First-principles data

According to DFT (PBEsol), GeSiCSn (P3m1) has a unit-cell parameter a of 3.680 Å, a cell parameter along the c axis of 18.68 Å, a volumetric mass density of 5.264 g/cm³, an avg. NN distance rNN of 2.126 Å, a shortest Si–X distance (X in the first shell) of 1.868 Å and a maximum first-shell bond length around silicon of 1.899 Å.
At the DFT (PBE) level, Co3Fe4Mn (No. 35) (+0.75% equibiaxial strain in (001)) shows a unit-cell parameter a of 2.832 Å, a b of 4.065 Å, a cell parameter along the c axis of 16.00 Å, a volumetric mass density of 8.207 g/cm³, an avg. NN distance rNN of 2.445 Å and a shortest Fe–X distance (X in the first shell) of 2.443 Å.
According to DFT (PBEsol), GaAuScY (No. 215) has a unit-cell parameter a of 6.896 Å, a volumetric mass density of 8.114 g/cm³, an avg. NN distance rNN of 2.951 Å, a shortest Au–X distance (X in the first shell) of 2.934 Å and a maximum first-shell bond length around gold of 3.028 Å.
At the DFT (PBEsol) level, 4H-ZnS (No. 186) (-1.5% equibiaxial strain in (0001)) shows a unit-cell parameter a of 3.730 Å, a cell parameter along the c axis of 12.52 Å, a volumetric mass density of 4.292 g/cm³, an avg. NN distance rNN of 2.303 Å, a shortest Zn–X distance (X in the first shell) of 2.302 Å and a maximum first-shell bond length around zinc of 2.317 Å. As measured, unstrained ZnS (4H, P63mc) has a = 3.82, c = 12.48 Å. As measured, unstrained ZnS (phase not stated) has a density of 4.09 g/cm³ (300 K).
According to DFT (PBE), tetragonal CsO2 (No. 139) (2 GPa) has a unit-cell parameter a of 4.322 Å, a cell parameter along the c axis of 7.168 Å, a volumetric mass density of 4.089 g/cm³, an avg. NN distance rNN of 1.869 Å, a shortest Cs–X distance (X in the first shell) of 2.910 Å and a maximum first-shell bond length around cesium of 3.130 Å. In the lab, CsO2 (I4/mmm) at ambient pressure shows a = 4.459, c = 7.332 Å (290 K, time-of-flight neutron powder diffraction) and a density of 3.77 g/cm³ (292 K, pycnometry in toluene).
At the DFT (PBEsol) level, Al2Ga3InN6 (No. 156) shows a unit-cell parameter a of 3.210 Å, a cell parameter along the c axis of 15.75 Å, a volumetric mass density of 5.460 g/cm³ and an avg. NN distance rNN of 1.934 Å.
According to DFT (PBE), B2 AuMn (No. 221) (+3% equibiaxial strain in (111)) has a unit-cell parameter a of 3.254 Å, a volumetric mass density of 12.16 g/cm³, an avg. NN distance rNN of 2.734 Å, a shortest Mn–X distance (X in the first shell) of 2.734 Å, a maximum first-shell bond length around manganese of 2.845 Å and a strain component in the direction normal to (111) of -1.493 %. In experiments on unstrained AuMn (β, CsCl type, Pm-3m), a = 3.255 Å.
At the DFT (PBEsol) level, Ga3AsSb2 (I-4m2) (-1.5% biaxial strain in the (001) plane) shows a unit-cell parameter a of 4.163 Å, a cell parameter along the c axis of 18.08 Å, a volumetric mass density of 5.591 g/cm³, an avg. NN distance rNN of 2.550 Å, a shortest Ga–X distance (X in the first shell) of 2.492 Å and a maximum first-shell bond length around gallium of 2.612 Å.
At the DFT (PBEsol) level, NbZrTi2Si4 (Pmmm) (+1.6% uniaxial strain along [001]) shows a unit-cell parameter a of 3.603 Å, a b of 4.429 Å, a cell parameter along the c axis of 7.706 Å, a volumetric mass density of 5.296 g/cm³, an avg. NN distance rNN of 2.607 Å and a shortest Nb–X distance (X in the first shell) of 2.690 Å.
At the DFT (PBE) level, Ag3AuIn4N4I4 (C2) shows a unit-cell parameter a of 7.774 Å, a b of 12.99 Å, a cell parameter along the c axis of 7.967 Å, a volumetric mass density of 6.370 g/cm³, an avg. NN distance rNN of 2.334 Å and a lattice parameter β (conventional cell) of 90.20 degrees.
At the DFT (PBE) level, Mn3CdTe4 (No. 160) shows a unit-cell parameter a of 4.562 Å, a cell parameter along the c axis of 44.36 Å, a volumetric mass density of 4.909 g/cm³, an avg. NN distance rNN of 2.765 Å, a shortest Cd–X distance (X in the first shell) of 2.842 Å and a maximum first-shell bond length around cadmium of 2.863 Å.
According to DFT (PBE), NbTa2Si6 (No. 21) (2.5 GPa) has a unit-cell parameter a of 4.783 Å, a b of 8.289 Å, a cell parameter along the c axis of 6.576 Å, a volumetric mass density of 7.940 g/cm³, an avg. NN distance rNN of 2.573 Å and a shortest Ta–X distance (X in the first shell) of 2.608 Å.
According to DFT (PBE), SnAlPr (No. 109) (+3% equibiaxial strain in (001)) has a unit-cell parameter a of 4.594 Å, a cell parameter along the c axis of 15.69 Å, a volumetric mass density of 5.750 g/cm³, an avg. NN distance rNN of 2.902 Å, a shortest Al–X distance (X in the first shell) of 2.613 Å and a maximum first-shell bond length around aluminum of 2.643 Å.
According to PBE+D3(BJ), AsGaSe2Te (No. 160) has a unit-cell parameter a of 3.857 Å, a cell parameter along the c axis of 27.42 Å, a volumetric mass density of 6.066 g/cm³ and an avg. NN distance rNN of 2.684 Å.
According to DFT (PBEsol), Y2Re4SiGeC2 (Amm2) has a unit-cell parameter a of 7.317 Å, a b of 3.933 Å, a cell parameter along the c axis of 10.80 Å, a volumetric mass density of 11.19 g/cm³ and an avg. NN distance rNN of 2.195 Å.
At the DFT (PBEsol) level, PdPtCo2 (No. 47) (+0.75% equibiaxial strain in (001)) shows a unit-cell parameter a of 2.659 Å, a b of 3.698 Å, a cell parameter along the c axis of 5.256 Å, a volumetric mass density of 13.47 g/cm³, an avg. NN distance rNN of 2.613 Å and a shortest Pd–X distance (X in the first shell) of 2.628 Å.
According to DFT (PBEsol), AlGa2P3 (No. 156) has a unit-cell parameter a of 3.853 Å, a cell parameter along the c axis of 9.435 Å, a volumetric mass density of 3.551 g/cm³, an avg. NN distance rNN of 2.357 Å, a shortest Al–X distance (X in the first shell) of 2.360 Å and a maximum first-shell bond length around aluminum of 2.367 Å.
At the DFT-LDA level, TiO2-II ([001] axis strained uniaxially by -0.5%) shows a unit-cell parameter a of 4.515 Å, a b of 5.451 Å, a cell parameter along the c axis of 4.830 Å, a volumetric mass density of 4.463 g/cm³, an avg. NN distance rNN of 1.862 Å and a shortest O–X distance (X in the first shell) of 1.862 Å. In experiments on TiO2 (Pbcn), a = 4.531, b = 5.501, c = 4.906 Å (powder, on the paper's own axes). In experiments on unstrained TiO2 (srilankite, Pbcn), the density is 4.37 g/cm³.
At the DFT (PBE) level, Fe2RuPd2Ni3 (Pmm2) shows a unit-cell parameter a of 3.728 Å, a b of 3.806 Å, a cell parameter along the c axis of 7.204 Å, a volumetric mass density of 9.775 g/cm³, an avg. NN distance rNN of 2.534 Å and a shortest Ni–X distance (X in the first shell) of 2.477 Å.
According to r2SCAN meta-GGA, VTaN2 (No. 187) (+1% equibiaxial strain in (0001)) has a unit-cell parameter a of 2.887 Å, a cell parameter along the c axis of 5.507 Å, a volumetric mass density of 10.86 g/cm³, an avg. NN distance rNN of 2.140 Å, a shortest V–X distance (X in the first shell) of 2.117 Å and a maximum first-shell bond length around vanadium of 2.117 Å.
According to DFT (PBEsol), a 2D form of ZrSeTe has a unit-cell parameter a of 3.812 Å, an avg. NN distance rNN of 2.737 Å, a separation of the outermost nuclei along the surface normal of 3.376 Å, a shortest Te–X distance (X in the first shell) of 2.901 Å and a maximum first-shell bond length around tellurium of 2.901 Å.
According to r2SCAN meta-GGA, PbVS3 (Pm-3m) has a unit-cell parameter a of 4.655 Å, a volumetric mass density of 5.834 g/cm³ and an avg. NN distance rNN of 2.520 Å.
At the DFT (PBEsol) level, ZrAl2CaO6 (No. 155) (4.5 GPa) shows a unit-cell parameter a of 5.176 Å, a cell parameter along the c axis of 12.40 Å, a volumetric mass density of 4.870 g/cm³, an avg. NN distance rNN of 1.920 Å, a shortest Al–X distance (X in the first shell) of 1.841 Å and a maximum first-shell bond length around aluminum of 1.908 Å.
According to DFT (PBE), AlB2-type YB2 (No. 191) has a unit-cell parameter a of 3.296 Å, a cell parameter along the c axis of 3.854 Å, a volumetric mass density of 5.062 g/cm³, an avg. NN distance rNN of 2.171 Å, a shortest B–X distance (X in the first shell) of 1.903 Å and a maximum first-shell bond length around boron of 1.903 Å. Measurements on YB2 (P6/mmm) find a = 3.304, c = 3.843 Å (polycrystal, X-ray diffraction) and a density of 5.05 g/cm³ (AlB2 type, calculated from the unit cell).
At the r2SCAN meta-GGA level, Ti2NbVN4 (Pmmm) (-2% biaxial strain in the (001) plane) shows a unit-cell parameter a of 2.941 Å, a b of 4.184 Å, a cell parameter along the c axis of 6.119 Å, a volumetric mass density of 6.518 g/cm³, an avg. NN distance rNN of 2.076 Å and a shortest N–X distance (X in the first shell) of 2.066 Å.
According to PBE+U, Ga2GdCa4As6 (No. 55) has a unit-cell parameter a of 11.57 Å, a b of 13.43 Å and a cell parameter along the c axis of 4.095 Å.
According to DFT (PBE), CoO (No. 119) has a unit-cell parameter a of 3.214 Å, a cell parameter along the c axis of 4.416 Å, a volumetric mass density of 5.455 g/cm³, an avg. NN distance rNN of 1.950 Å, a shortest Co–X distance (X in the first shell) of 1.950 Å and a maximum first-shell bond length around cobalt of 1.950 Å. Experiment gives CoO (phase not stated) a density of 6.45 g/cm³ (cubic).
At the DFT (PBE) level, InScY2N4 (No. 166) shows a unit-cell parameter a of 3.389 Å, a cell parameter along the c axis of 32.54 Å, a volumetric mass density of 6.057 g/cm³, an avg. NN distance rNN of 2.365 Å, a shortest N–X distance (X in the first shell) of 2.338 Å and a maximum first-shell bond length around nitrogen of 2.423 Å.
According to rVV10, ordered Ge0.5Si0.5P (No. 156) (1 GPa) has a unit-cell parameter a of 3.603 Å, a cell parameter along the c axis of 8.171 Å, a volumetric mass density of 2.940 g/cm³, an avg. NN distance rNN of 2.314 Å, a shortest P–X distance (X in the first shell) of 2.271 Å and a maximum first-shell bond length around phosphorus of 2.413 Å.
According to r2SCAN meta-GGA, TiZrSiGe (No. 47) ([001] axis strained uniaxially by +2%) has a unit-cell parameter a of 3.761 Å, a b of 3.802 Å, a cell parameter along the c axis of 4.842 Å, a volumetric mass density of 5.751 g/cm³, an avg. NN distance rNN of 2.674 Å and a shortest Ti–X distance (X in the first shell) of 2.674 Å.
At the DFT (PBE) level, ordered Cd0.5Zn0.5O (No. 160) shows a unit-cell parameter a of 3.417 Å, a cell parameter along the c axis of 17.17 Å, a volumetric mass density of 6.019 g/cm³, an avg. NN distance rNN of 2.043 Å, a shortest Zn–X distance (X in the first shell) of 1.962 Å and a maximum first-shell bond length around zinc of 2.063 Å.
According to DFT (PBE), ordered Sn0.125Ge0.125Si0.75 (No. 160) has a unit-cell parameter a of 7.997 Å, a cell parameter along the c axis of 9.766 Å, a volumetric mass density of 3.315 g/cm³ and an avg. NN distance rNN of 2.424 Å.